DFT results

rhombohedral KCd<sub>4</sub>P<sub>3</sub> (R-3m), +1.5% (0001) biaxial strain
functional: DFT (PBEsol)
unit cell dimension a: 4.393 angstrom
lattice parameter c: 34.64 angstrom
mass density: 5.004 g/cm^3
mean nearest-neighbour (NN) spacing: 2.684 angstrom
distance from cadmium to the closest atom in its first coordination shell: 2.554 angstrom
largest Cd–ligand distance in the first coordination shell: 2.746 angstrom
experiment: unstrained KCd4P3 (R-3m): a = 4.353, c = 35.381 Å (200 K, diffraction)

tetragonal GeTiO<sub>4</sub> (P-42<sub>1</sub>m)
functional: DFT (PBE)
unit cell dimension a: 4.551 angstrom
lattice parameter c: 5.931 angstrom
mass density: 4.988 g/cm^3
mean nearest-neighbour (NN) spacing: 1.923 angstrom
distance from oxygen to the closest atom in its first coordination shell: 1.909 angstrom
largest O–ligand distance in the first coordination shell: 1.986 angstrom

tetragonal Ca<sub>3</sub>LaFe<sub>8</sub> (P-4m2)
functional: DFT (PBE)
unit cell dimension a: 4.090 angstrom
lattice parameter c: 13.51 angstrom

cubic Mg<sub>3</sub>Sb (Pm-3m)
functional: DFT (r2SCAN)
unit cell dimension a: 4.471 angstrom
mass density: 3.616 g/cm^3
mean nearest-neighbour (NN) spacing: 3.162 angstrom

Al4NP2As (Amm2), at 8 GPa
functional: DFT (PBEsol)
unit cell dimension a: 3.570 angstrom
unit cell dimension b: 7.325 angstrom
lattice parameter c: 10.23 angstrom
mass density: 3.214 g/cm^3
mean nearest-neighbour (NN) spacing: 2.108 angstrom

cubic Zr<sub>4</sub>CN<sub>3</sub> (Pm-3m), at 7.5 GPa
functional: DFT (PBEsol)
unit cell dimension a: 4.540 angstrom
mass density: 7.431 g/cm^3
mean nearest-neighbour (NN) spacing: 2.270 angstrom
mean distance d<sub>avg</sub> of the 6 nearest atoms from the Zr site: 2.270 angstrom

tetragonal FeNiB<sub>2</sub> (I-4m2)
functional: DFT (PBEsol)
unit cell dimension a: 2.926 angstrom
lattice parameter c: 14.56 angstrom
mass density: 7.256 g/cm^3
mean nearest-neighbour (NN) spacing: 1.939 angstrom
distance from boron to the closest atom in its first coordination shell: 1.800 angstrom
largest B–ligand distance in the first coordination shell: 1.800 angstrom

orthorhombic Ni<sub>2</sub>AuSn (Cmcm)
functional: DFT (PBEsol)
unit cell dimension a: 6.066 angstrom
unit cell dimension b: 8.781 angstrom
lattice parameter c: 4.280 angstrom
mass density: 12.62 g/cm^3
mean nearest-neighbour (NN) spacing: 2.588 angstrom
distance from tin to the closest atom in its first coordination shell: 2.581 angstrom

Ru2Cu5Al5 (R3), +2% biaxial strain in the (0001) plane
functional: DFT (PBE)
unit cell dimension a: 4.779 angstrom
lattice parameter c: 25.39 angstrom
mass density: 6.497 g/cm^3
mean nearest-neighbour (NN) spacing: 2.538 angstrom
distance from ruthenium to the closest atom in its first coordination shell: 2.503 angstrom
largest Ru–ligand distance in the first coordination shell: 2.796 angstrom

CdZnCl4 (P2/m)
functional: PBE+D3(BJ)
unit cell dimension a: 6.198 angstrom
unit cell dimension b: 3.698 angstrom
lattice parameter c: 6.453 angstrom
mass density: 3.811 g/cm^3
mean nearest-neighbour (NN) spacing: 2.508 angstrom
lattice angle β of the conventional cell: 109.7 deg

orthorhombic Sr<sub>2</sub>HfTiO<sub>6</sub> (Pmm2), uniaxial strain ε = +1% along [010]
functional: DFT (PBEsol)
unit cell dimension a: 4.002 angstrom
unit cell dimension b: 8.012 angstrom
lattice parameter c: 4.046 angstrom
mass density: 6.369 g/cm^3
mean nearest-neighbour (NN) spacing: 2.091 angstrom
distance from oxygen to the closest atom in its first coordination shell: 1.842 angstrom

K3RbSeTe4 (Imm2), -0.5% biaxial strain in the (001) plane
functional: DFT (PBE)
unit cell dimension a: 10.25 angstrom
unit cell dimension b: 10.32 angstrom
lattice parameter c: 14.67 angstrom
mass density: 3.392 g/cm^3
mean nearest-neighbour (NN) spacing: 3.081 angstrom
distance from rubidium to the closest atom in its first coordination shell: 3.531 angstrom

Ru5Pt3 (Pmm2), -2% uniaxial strain along [100]
functional: DFT (PBE)
unit cell dimension a: 2.700 angstrom
unit cell dimension b: 4.413 angstrom
lattice parameter c: 9.635 angstrom
mass density: 15.78 g/cm^3
mean nearest-neighbour (NN) spacing: 2.689 angstrom
distance from platinum to the closest atom in its first coordination shell: 2.696 angstrom

alpha-Na<sub>2</sub>MoO<sub>4</sub>
functional: DFT (r2SCAN)
unit cell dimension a: 9.067 angstrom
mass density: 3.670 g/cm^3
mean nearest-neighbour (NN) spacing: 1.947 angstrom
distance from molybdenum to the closest atom in its first coordination shell: 1.773 angstrom
largest Mo–ligand distance in the first coordination shell: 1.773 angstrom
experiment: a = 9.109 Å (298 K, time-of-flight neutron powder diffraction), density = 3.6 g/cm³ (cubic, H1_1 type)

monoclinic MgZnO<sub>2</sub> (C2/m)
functional: DFT (PBEsol)
unit cell dimension a: 9.952 angstrom
unit cell dimension b: 3.001 angstrom
lattice parameter c: 8.473 angstrom
mass density: 5.297 g/cm^3
mean nearest-neighbour (NN) spacing: 2.106 angstrom
lattice angle β of the conventional cell: 115.3 deg

monoclinic Ti<sub>5</sub>MoN<sub>6</sub> (C2/m)
functional: DFT (r2SCAN)
unit cell dimension a: 9.497 angstrom
unit cell dimension b: 4.257 angstrom
lattice parameter c: 6.020 angstrom
mass density: 6.033 g/cm^3
mean nearest-neighbour (NN) spacing: 2.097 angstrom
lattice angle β of the conventional cell: 108.5 deg